Calculated properties

trigonal In$_5$AlAs$_4$Sb$_2$ in P3m1 by MS1 => formation energy -0.23 eV per atom
fcc argon, -0.8% equibiaxial strain in (111) by PET-OMat-S+D3(BJ) (machine-learned potential) => mean atomic volume 38.6 Å³/atom
trigonal WMoSe$_6$ in P3m1 by GGA-PBEsol => mean atomic volume 29.5 Å³/atom
monoclinic CsRb$_3$Cu$_2$Sn$_2$ in Pm by PET-OMAD-S (machine-learned potential) => B$_0$ 13 GPa
Ba3Sr3Pb2SbGe3 in C2, +2% biaxial strain in the (010) plane by WC => near-Fermi-level density of states (DOS, window half-width ≈ 0.4 eV) 0.524 states/eV per atom
triclinic C$_{11}$H$_8$BrN$_3$O in P-1, under an applied pressure of 3 GPa by HSE06+D3 => lattice constant a 5.606 Å, lattice parameter b 6.851 Å, unit-cell parameter c 12.90 Å, ρ$_{calc}$ 2.082 g/cm³, mean NN distance 1.175 Å, shortest Br–neighbor distance in the first coordination shell 1.874 Å [lab value: C11H8BrN3O (P-1): a = 5.84, b = 7.332, c = 13.336 Å (single crystal, 120 K, single-crystal X-ray diffraction, on the paper's own axes)]
ZrNbSi2P2 in P4mm by WC => mean atomic volume 15.8 Å³/atom
orthorhombic zirconium trisulfide in Cmcm by rev-vdW-DF2 => electron effective mass m* 0.74 m0
V3Mo5 in Im-3m by SevenNet-l3i5 (machine-learned potential) => mean atomic volume 15.0 Å³/atom
HfAg2BeS4 in I-42m, #121 by PET-MAD-S 1.6 (machine-learned potential) => mean atomic volume 21.2 Å³/atom
tetragonal CHN in I4mm, at 3 GPa by PBEsol+D3 => calculated bandgap 6.31 eV
triclinic C$_7$H$_6$N$_4$O in P-1 by HSE06+D3(BJ) (remark: doubtful) => electron effective mass m* 4.34 m0
trigonal AgCu$_8$ in P-31m by EAM (force field) => Hill-averaged shear modulus G$_H$ 20.94 GPa, VRH-averaged elastic modulus E 59.26 GPa, energy difference ΔE with respect to the I4/mmm phase 14.06 meV/atom, isotropic Poisson ratio (VRH) 0.415, speed of sound (longitudinal, polycrystalline) 3.982 km/s, polycrystalline shear wave velocity 1.521 km/s
Te2BiAsCl2 in Cm, #8 by r2SCAN+D3(BJ) => Hill-averaged shear modulus G$_H$ 13.83 GPa, VRH-averaged elastic modulus E 34.64 GPa, isotropic Poisson ratio (VRH) 0.252
cubic SrVO$_3$ in Pm-3m, under +2.25% shear between [110] and [001] by r²SCAN => mean NN distance 2.075 Å, shortest Sr–neighbor distance in the first coordination shell 2.694 Å, longest center-to-vertex distance in the Sr coordination polyhedron 2.737 Å
rhombohedral Y$_5$Ti$_3$N$_8$ in R-3m, uniaxial strain ε = +1.6% along [1-100] by r²SCAN => near-Fermi-level density of states (DOS, window half-width ≈ 0.4 eV) 0.284 states/eV per atom, E$_{strain}$ 3.350 meV/atom, uniaxial stress σ (positive in tension) 5.296 GPa
rhombohedral BaNiS$_2$O$_8$ in R-3 by HSE => calculated bandgap 5.85 eV
monoclinic SrLaO$_4$ in C2/m, C2/m ordering, 54% unlike pairs by N12 (remark: doubtful: it includes the strain energy of another functional's geometry) => configurational energy (Cm ordering taken as zero) -10.93 meV/atom
triclinic Ge$_3$AsO$_4$F$_3$ in P1 by r²SCAN (remark: doubtful: it includes the strain energy of another functional's geometry) => formation energy -1.62 eV per atom
triclinic iron(III) niobate in P-1 by PBE+U => lattice constant a 3.894 Å, lattice parameter b 6.633 Å, unit-cell parameter c 6.776 Å
triclinic C$_6$H$_8$Cl$_6$Cu$_2$N$_4$ in P-1, -1.6% equibiaxial strain in (001) by HSE06+D3(BJ) (remark: not the ground state) => net spin moment 0.08 μB per atom
Cd4ZnSTe4 in R3m by Stillinger-Weber (force field) => Hill-averaged shear modulus G$_H$ 22.48 GPa, VRH-averaged elastic modulus E 58.32 GPa, elastic constant C$_{11}$ 81.97 GPa, elastic constant C$_{12}$ 33.64 GPa, elastic constant C$_{13}$ 29.82 GPa, elastic constant C$_{33}$ 81.47 GPa
BNH5I in Cmc21 by HLE17 => absorption edge at α = 10 μm⁻¹ 5.904 eV, R(589 nm) 6.617 %, index of refraction n for 589 nm light 1.693, imaginary part of the refractive index at 589 nm 0.000, index of refraction n for 193 nm light 2.126, imaginary part of the refractive index at 193 nm 0.307
triclinic C$_4$Br$_4$S$_3$ in P-1, in the C$_4$Cl$_4$S$_3$ lattice by rVV10 (remark: without LO-TO splitting) => top zone-centre optical mode 1369 cm-1